Simulation summary

[r2SCAN+rVV10] Cl1 Cs2 F5 Pb2 in No. 44: volume per atom = 23.9 A^3/atom
[rev-vdW-DF2] Ge1 Se1 Th1 in No. 139: volume per atom = 24.0 A^3/atom
[r2SCAN+rVV10] magnesium polonide in No. 216: volume per atom = 36.4 A^3/atom
[r2SCAN+rVV10] Nb4C3 in Pm-3m: volume per atom = 12.5 A^3/atom
[r²SCAN] F1 Ir1 O2 in No. 15: volume per atom = 11.2 A^3/atom
[r²SCAN] CaGeF in R-3m: volume per atom = 18.6 A^3/atom
[r²SCAN] Sr2CdUO6 in P21/c: volume per atom = 15.0 A^3/atom
[r²SCAN] KNaSe3 in Cmc21: volume per atom = 28.1 A^3/atom
[HSE06] HfSnO4 (hafnium tin oxide) in No. 18: volume per atom = 12.0 A^3/atom
[r2SCAN+rVV10] Mg(ClO2)2 in Ccce: volume per atom = 12.6 A^3/atom
[r2SCAN+rVV10] NiRuSb2 in P21/m: volume per atom = 17.7 A^3/atom
[r2SCAN+rVV10] LiLa3I4 (lithium lanthanum iodide) in No. 156: volume per atom = 31.2 A^3/atom
[r²SCAN] La3GeN in Pnma: volume per atom = 25.6 A^3/atom
[r²SCAN] LiMoS2 (lithium molybdenum sulfide) in No. 2: volume per atom = 15.4 A^3/atom; vs observed: volume = 15.02 Å³/atom (diffraction)
[r2SCAN+D4] Ge1 O4 W1 in No. 15: volume per atom = 13.7 A^3/atom
[r²SCAN] CsRb2Ta(O2)4 in I-42m: volume per atom = 17.7 A^3/atom
[r2SCAN+rVV10] K3 S3 Sb1 Se1 in No. 161: volume per atom = 29.2 A^3/atom
[HSE06] Al2TeO6 in P-31m: volume per atom = 9.2 A^3/atom
[r²SCAN] LiYCu2As2 (lithium yttrium copper arsenide) in No. 164: volume per atom = 16.4 A^3/atom
[r2SCAN+rVV10] SrPdP (strontium palladium phosphide) in No. 194: volume per atom = 21.8 A^3/atom
[r²SCAN] MgNiGe in Pnma: volume per atom = 14.9 A^3/atom; vs observed: volume = 15.25 Å³/atom (293 K, diffraction)
[r²SCAN] SrCaTi2O6 (strontium calcium titanium oxide) in No. 40: volume per atom = 11.6 A^3/atom
[r²SCAN] FeNiBe3 intermetallic in No. 63, treated as non-magnetic: volume per atom = 8.5 A^3/atom
[r2SCAN+rVV10] As1 H2 K1 in No. 8: volume per atom = 20.8 A^3/atom
[r²SCAN] ScGa3Al2 in P4mm: volume per atom = 16.7 A^3/atom
[r2SCAN+rVV10] Li5Sb4 in C2/m: volume per atom = 21.6 A^3/atom
[r2SCAN+rVV10] Na1 O4 Rb1 S1 in No. 8: volume per atom = 15.5 A^3/atom
[r²SCAN] LiTlO2 (lithium thallium oxide) in No. 227: volume per atom = 12.1 A^3/atom
[HSE06] BaYCuTe3 (barium yttrium copper telluride) in No. 63: volume per atom = 31.5 A^3/atom; vs observed: volume = 30.44 Å³/atom (diffraction)
[PBEsol] lithium zinc phosphide in No. 186: volume per atom = 14.7 A^3/atom; vs observed: LiZnP (F-43m): volume = 16.08 Å³/atom (diffraction)
[r2SCAN+rVV10] Bi2 Ge2 Se4 Te1 in No. 164: volume per atom = 26.8 A^3/atom
[r²SCAN] zirconium monohydride in No. 129: volume per atom = 13.2 A^3/atom; vs observed: ZrH (P42/mmc): volume = 13.01 Å³/atom (diffraction)